DFT results

crystal & space group & system & expt. & functional & remark & result \\
\hline
trigonal Hg$_2$Cd$_4$SeTe$_5$ & P3m1 & neutral point defect Cd$_{\mathrm{Hg}}$ (next to 1 Se and 3 Te), relative to the pure elements, supercell of 36 atoms & - & GGA-PBEsol & - & ΔE$_f$ -0.53 eV \\
Nb$_4$SiBi$_2$ & - & (100) film, ~10 Å thick, indexed on the ordered crystal's axes, outermost Nb replaced by Ti & - & r²SCAN & - & E$_{vac}$ − E$_F$ 4.28 eV \\
NbRu6Al5 & Immm & (001) surface, 12.7 Å film & - & SG4 & - & E$_{vac}$ − E$_F$ 4.67 eV \\
monoclinic InWO$_4$ & P2$_1$/c & - & - & r²SCAN & - & lattice constant a 5.716 angstrom; lattice constant b 4.756 angstrom; cell parameter along the c axis 5.696 angstrom; mass density 8.319 g/cm³; mean nearest-neighbour distance 1.971 angstrom; ∠(a, c) of the conventional cell 110.8 deg \\
monoclinic Sn$_2$MnO$_2$Cl$_2$ & C2/m & sheet, 2-layer-thick film & - & vdW-DF-cx & not the ground state & net magnetic moment μ 0.71 μB/atom \\
weberite-type InAg$_2$MgF$_7$ & - & point defect Tl$_{\mathrm{In}}$, site fraction 1/4 & - & r2SCAN+D3(BJ) & - & substitution energy E$_{sub}$ 3.31 eV \\
tetragonal InZn$_2$Hf$_3$ & P4/mmm & - & - & mBEEF & doubtful: it includes the strain energy of another functional's geometry & enthalpy of formation -0.22 eV/atom \\
NaC4N3 & P-1 & - & - & DD-r2SCANH & - & computed maximum gap around the Fermi energy 7.228 eV; computed energy gap between occupied and unoccupied states 7.228 eV \\
CdP2 & Pna21 & Ir substituting for Cd, 1 in 16 & - & PET-OMat-S+D3(BJ) (machine-learned potential) & - & substitution energy E$_{sub}$ 0.37 eV \\
LaPdGeN & P4/nmm & (100) surface, 7.9 Å film & - & vdW-DF-cx & - & E$_{vac}$ − E$_F$ 2.66 eV \\
A15 tantalum metal & - & - & a = 5.295 Å (A15 (beta-W type), 293 K, powder X-ray diffraction); Ta (Im-3m): density = 16.6 g/cm³ (bulk) & r²SCAN & - & mass density 16.19 g/cm³; mean nearest-neighbour distance 2.726 angstrom; lattice constant a 5.295 angstrom; average nearest-neighbor distance around Ta (CN = 12) 3.027 angstrom \\
TbC₃O₆H₃ & No. 160 & N substitutional on O (3-fold site), 16.7% N substitution & - & GGA-PBEsol & - & lattice constant a 10.49 angstrom; cell parameter along the c axis 3.799 angstrom; average distance from the dopant site to its nearest neighbor 1.273 angstrom; relative change in mean atomic volume -2.171 % \\
B27 titanium monosilicide & - & - & - & HSE & - & volume per atom 14.6 Å³ per atom \\
orthorhombic BiGd$_2$O$_2$ & Fmmm & - & - & HSE & - & highest spin moment of any atom 6.851 μ_B \\
Y6PAs5 & C2/m & neutral As vacancy (site 3 of 3), 36-atom cell, from the pure elements & - & DFT-LDA & doubtful: it includes the strain energy of another functional's geometry & ΔE$_f$ 3.53 eV \\
Ag4In2SbAsSe8 & Cm & - & - & r²SCAN & - & enthalpy of formation -0.28 eV/atom \\